Calculated properties

1. Ta3AlC2 [P63/mmc]: AM05 volume 13 Å³ per atom [measured: volume = 13.18 Å³/atom (293 K, diffraction)]
2. Ga6AlN7 [C2/m], -0.5% biaxial strain in the (100) plane: PBE lattice constant a 9.523 Å, lattice constant b 4.218 Å, lattice constant c 6.676 Å, density 6.793 g/cm³, mean distance to the nearest neighbour 2.093 Å, shortest distance from Ga to its first shell of neighbours 2.102 Å
3. ScCu$_2$AlO$_4$ [C2/m, no. 12]: PBEsol+U calculated smallest direct gap 2.353 eV
4. W$_2$Si$_3$Ge [Amm2, no. 38]: r2SCAN lattice constant a 4.585 Å, lattice constant b 4.585 Å, lattice constant c 7.896 Å, density 10.50 g/cm³, mean distance to the nearest neighbour 2.604 Å, shortest distance from Si to its first shell of neighbours 2.576 Å
5. Ga$_5$AlN$_6$ [R3, no. 146], uniaxial [0001] strain of +1%: PET-OMat-S (machine-learned potential) volume 12 Å³ per atom
6. Sr$_2$HfSnO$_6$ [P4/mmm, no. 123], initial space group P4mm: MACE-MPA-0 (machine-learned potential) formation energy -2.9 eV per atom
7. rutile WO2 [P42/mnm], +0.8% biaxial strain in the (001) plane: PBEsol calculated band gap 0.0 eV
8. Ta4WTiC6 [C2/m], -1.2% biaxial strain in the (100) plane: r2SCAN density of states within about 0.4 eV of the Fermi level 0.305 states/eV per atom, energy relative to the unstrained cell 6.535 meV/atom, mean in-plane stress, positive in tension -8.035 GPa
9. calcite calcium carbonate, pressure: 2 GPa: r2SCAN calculated band gap 5.8 eV
10. Ga$_6$PN$_5$ [P31m, no. 157], +1.5% isotropic strain within the (0001) plane: PBEsol energy relative to the unstrained cell 6.152 meV/atom, mean in-plane stress, positive in tension 5.078 GPa
11. Ba$_2$TiMnO$_6$ [P4/mmm, no. 123]: PBEsol (remark: not the ground state) net magnetic moment 0.3 μB per atom
12. HfGe$_2$Si$_3$N$_8$ [C2, no. 5]: r2SCAN mean electron effective mass 0.45 electron masses
13. RuRh [C2, no. 5]: r2SCAN density of states within about 0.2 eV of the Fermi level 0.925 states/eV per atom
14. ScInAl$_2$As$_4$ [P3m1, no. 156], +1.5% isotropic strain within the (0001) plane: PBEsol mean electron effective mass 0.77 electron masses
15. CoAu$_2$Cu [C2/m, no. 12]: RPBE bulk modulus 142 GPa
16. SrRuO3 [I4/mcm], -1.6% biaxial strain in the (001) plane: PBE density of states within about 0.2 eV of the Fermi level 0.448 states/eV per atom, spin polarisation near the Fermi level -27.36 %, largest spin moment on one atom 1.283 μB, energy relative to the unstrained cell 6.434 meV/atom, mean in-plane stress, positive in tension -4.756 GPa [measured: unstrained SrRuO3 (perovskite, Pnma): ordered moment = 1.4 μB (for Ru, neutron diffraction)]